Simulation summary

[DFT-PBEsol] Ba2HfOS3 [Immm]: bulk modulus = 76 GPa
[DFT-PBEsol] AlCoNbNi [F-43m]: lowest optical phonon at the zone centre (negative if imaginary) = 109.9 cm⁻¹
[DFT-PBEsol] In3O2Y6 [I4/mmm]: lowest optical phonon at the zone centre (negative if imaginary) = 47.45 cm⁻¹
[DFT-r2SCAN] Ti4TaN4 [I4/m], neutral Ta vacancy, 36-atom cell: density of states within about 0.4 eV of the Fermi level = 0.381 states/eV per atom
[DFT-r2SCAN] Cu3O4Sr [P4/mmm], v_Cu[0] defect (site 1 of 2), 32-atom cell (remark: doubtful): net spin moment of the cell = 2.776 μB
[TM] θ-TaN [P-6m2]: volume = 10.8 Å³/atom; vs measured: volume = 10.78 Å³/atom (diffraction)
[DFT-HSE06] Ga5IrSc3 [P31m], Ir_Sc[0] defect, 27-atom cell: density of states within about 0.4 eV of the Fermi level = 0.267 states/eV per atom
[DFT (LDA)] L12 GeNi3, Ru_Ge defect, 1 in 8: density of states within about 0.4 eV of the Fermi level = 0.908 states/eV per atom, spin polarisation near the Fermi level = -1.98 %, net spin moment of the cell = 1.717 μB, largest spin moment on one atom = 0.639 μB
[DFT-PBEsol] IrIn2 [Fm-3m]: Poisson's ratio (Hill average) = 0.368, longitudinal speed of sound in a polycrystal = 3.883 km/s, transverse speed of sound in a polycrystal = 1.773 km/s, elastic Debye temperature = 215.4 K
[DFT-PBEsol] SrYAu2Zn2 [C2/m]: density of states within about 0.4 eV of the Fermi level = 0.646 states/eV per atom, shear modulus (Hill average) = 20.41 GPa, Young's modulus (Hill average) = 55.44 GPa, Poisson's ratio (Hill average) = 0.358, longitudinal speed of sound in a polycrystal = 3.248 km/s, transverse speed of sound in a polycrystal = 1.528 km/s
[DFT-PBEsol] Ag5AuPd8 [C2/m]: density of states within about 0.4 eV of the Fermi level = 0.947 states/eV per atom, energy of mixing from Pd4Au3 and Pd4Ag3 in the Immm structure = -3.616 meV/atom
[PET-OMat-S (machine-learned potential)] HfAuN [Pmmn], (100) surface, 9.2 Å film (remark: doubtful): surface energy = 1.37 J/m2